As measured, NaCrSi2O6 (C2/c) has an ordered moment of 2.3 μB (for Cr).
Task: estimate the vdW-DF-cx result for NaCrSi$_{2}$O$_{6}$ [C2/c].
Answer: local spin moment on Cr 2.35 μB

Task: estimate the CAM-B3LYP result for Cd$_{4}$As$_{2}$Br$_{3}$ [Pa$\bar{3}$] (on the r2SCAN+rVV10 structure).
Answer: calculated minimum direct band gap 4.31 eV